CsGaO2 (I-42d)
functional: r2SCAN
volume: 17.8 Å³/atom

Zr7TiP16O56 (P-1)
functional: PBE0
volume: 14.8 Å³/atom

CuVTi (P4/nmm)
functional: r2SCAN
volume: 14.0 Å³/atom

Cd8Si8Sb15O (C2)
functional: HSEsol
volume: 28.1 Å³/atom

Co5Sm2B4 (Fmmm)
functional: r2SCAN
volume: 11.5 Å³/atom

Nb8Co7YSr16O48 (Fm-3m)
functional: r2SCAN+U
volume: 12.1 Å³/atom

cubic ZnSe
functional: r2SCAN
volume: 22.7 Å³/atom
expt.: volume = 22.76 Å³/atom (diffraction)

Mn2As3O6Cl (P2/c)
functional: r2SCAN+U+rVV10
volume: 15.7 Å³/atom

In9Cu7S16 (I-4), NM calculation
functional: r2SCANh
volume: 22.1 Å³/atom

SnCdGeAsP (P1)
functional: r2SCAN+rVV10
volume: 25.7 Å³/atom

AgCaF3 (R3c)
functional: r2SCAN
volume: 15.5 Å³/atom

CaSiTeO6 (P312)
functional: r2SCAN
volume: 11.8 Å³/atom

AlIrU (P-62m)
functional: r2SCAN
volume: 19.0 Å³/atom

SnZr6Mg (P-6m2)
functional: PBEsol
volume: 21.6 Å³/atom

MoSb3C8N8H20F24 (P1)
functional: r2SCAN+rVV10
volume: 10.5 Å³/atom

NaCN2H (Pbcm)
functional: r2SCAN
volume: 11.6 Å³/atom
expt.: volume = 11.86 Å³/atom (diffraction)

Pb15AgK8Cs8Cl48 (P1)
functional: r2SCAN+rVV10
volume: 32.5 Å³/atom

CdZn7Ti8N16 (P1)
functional: r2SCANh
volume: 12.1 Å³/atom

ordered Ge0.5Si0.5O2 (P3_121)
functional: r2SCAN
volume: 13.1 Å³/atom

AuIn8As7S32 (P1)
functional: r2SCAN+rVV10
volume: 25.3 Å³/atom

Cu3Au-type Ni3Mn
functional: OFR2
volume: 10.9 Å³/atom
expt.: volume = 11.60 Å³/atom (diffraction)

Zr3SiO8 (I-42m)
functional: r2SCAN
volume: 10.7 Å³/atom

Ho2Pd3Al9 (Cmcm)
functional: r2SCAN
volume: 16.8 Å³/atom

Pb2La5As (Pbam)
functional: r2SCAN+rVV10
volume: 33.4 Å³/atom

WBi2O6 (C2/m)
functional: r2SCAN
volume: 13.8 Å³/atom
expt.: volume = 14.40 Å³/atom (diffraction)

Er2ZnS4 (Pnma)
functional: r2SCAN+rVV10
volume: 23.1 Å³/atom

thortveitite-type Sc2Ge2O7
functional: HSEsol
volume: 12.2 Å³/atom

Mo3Ca2O8 (P-1)
functional: r2SCAN+U
volume: 13.4 Å³/atom

NaCuSe (P4/nmm)
functional: r2SCANh
volume: 18.7 Å³/atom
expt.: volume = 19.11 Å³/atom (diffraction)

Ta32Sr7BaO88 (P312)
functional: r2SCAN
volume: 13.2 Å³/atom

Sn2BaP2 (R-3m)
functional: r2SCAN
volume: 27.9 Å³/atom

TaTi4C4 (C2/m)
functional: r2SCAN
volume: 11.5 Å³/atom